Simulation summary

Within DFT-r2SCAN, rhombohedral Ti5Na2C3O4 [R-3m] is found to have an intrinsic resistivity at 300 K of 23 μΩ-cm.
Within DFT-r2SCAN, CaNiAl4 [Cmcm] is found to have a ρ_ph(300 K) along the best-conducting direction (r2SCAN) of 8.12 μΩ-cm, a resistivity ratio of the least conductive to the most conductive direction at the r2SCAN level of 2.77, a resistivity due to phonon scattering at 77 K, calculated with Ziman's formula of 1.66 μΩ-cm, a phonon-limited temperature coefficient of resistivity α (r2SCAN, 300 K) of 0.378 % per K, a r2SCAN Drude scattering time τ at 300 K of 13.9 fs and an intraband plasma energy at the r2SCAN level of 5.25 eV.
Within DFT-PBEsol, AcTh2N3 [Immm] is found to have a magnetic moment per atom of 0.0 μ_B/atom.
Li2CoAs [P4/nmm] was studied in DFT-r2SCAN, where its magnetic moment per atom equals 0.0 μ_B/atom.
Within HSE06 (with r2SCAN's spin-orbit coupling added), orthorhombic AgTe [Pnma] (gap: HSE06, wavelength: 589, thickness: 30) is found to have a calculated energy gap including spin-orbit interaction of 0.78 eV and a calculated direct–fundamental bandgap difference ΔE_g with spin-orbit coupling (SOC) of 0.01 eV. As measured, AgTe (Pnma) has a band gap of 0.73 eV (orthorhombic).
CaAlTeBr3 [P3m1] (temperature: 300, carriers: holes, doping: 19) was studied in strained cells' stresses (r2SCAN+D3), where its P-wave modulus (AMSET input) equals 31 GPa.
Within DFT-r2SCAN, rhombohedral Th2COF2 [R3m] is found to have an optical dielectric constant calculated with r2SCAN of 5.62.
CsCuIn2S4 [P-4m2] was studied in DFT-HSE06, where its calculated band gap equals 1.5 eV.
tetragonal ZnSr2N2 [I4/mmm] was studied in DFT-HSE06, where its calculated minimum direct band gap equals 1.69 eV.
trigonal InCa2Te2I3 [P3m1] was studied in DFT-HSE06, where its calculated minimum direct band gap equals 1.45 eV.
trigonal Na3LiS2O8 [P-3m1] was studied in DFT-r2SCAN, where its high-frequency dielectric constant equals 2.35.
Within r2SCAN+rVV10 with independent particles and G0W0's gap, at long wavelengths, TaNbTe2I2 [Cm] (gap: G0W0, wavelength: 1064, thickness: 500) is found to have an index of refraction n(λ → ∞) at the independent-particle level of 3.63 and a static birefringence Δn (IPA) of 0.178.
Within HSE06+D3, orthorhombic ScSeHS [Cmc2_1] is found to have a magnetic moment per atom of 0.0 μ_B/atom.
Cs2SiSb2 [Ibam] was studied in r2SCAN+rVV10, where its magnetic moment per atom equals 0.0 μ_B/atom.
Within r2SCAN+rVV10, full-Heusler BiPd2Y is found to have a ΔE_f of -0.8 eV/atom.
tetragonal ZnSb2O6 [P4_2/mnm] was studied in DFT-r2SCAN, where its calculated minimum direct band gap equals 1.66 eV. In the lab, it shows an optical gap of 3.38 eV (the weak onset of a forbidden direct transition, at an unstated temperature, from a Tauc plot, on a single crystal).
Within r2SCAN+rVV10, tetragonal Tl2AuPd3Se [P4/nmm] is found to have an atomic volume of 20 Å^3/atom.
rhombohedral Rb3Cl2 [R-3m] was studied in rev-vdW-DF2, where its D_calc equals 2.43 g/cc, its formation energy ΔE_cp relative to the most competing phases equals 37 meV/atom and its D(E_F) equals 0.19 per eV per atom.
Within DFT-r2SCAN, monoclinic Be4IBrF6 [C2] is found to have an atomic volume of 17 Å^3/atom.
Na2LiAlH6 [Fm-3m] was studied in r2SCAN+rVV10, where its atomic volume equals 10 Å^3/atom.
Within DFT-r2SCAN, Cs4CdC16 [P-3m1] is found to have an atomic volume of 25 Å^3/atom.
Within DFT-HSE06, monoclinic SrGeS2 [P2_1/c] is found to have a calculated band gap of 2.4 eV.
orthorhombic MoTaTe4 [Pmn2_1] was studied in r2SCAN+rVV10, where its D_calc equals 8.37 g/cc, its formation energy ΔE_cp relative to the most competing phases equals 6 meV/atom, its atomization energy per atom equals 4.42 eV/atom and its D(E_F) equals 0.38 per eV per atom.
Within DFT-r2SCAN, monoclinic TaScS4 [P2/m] is found to have an atomic volume of 22 Å^3/atom.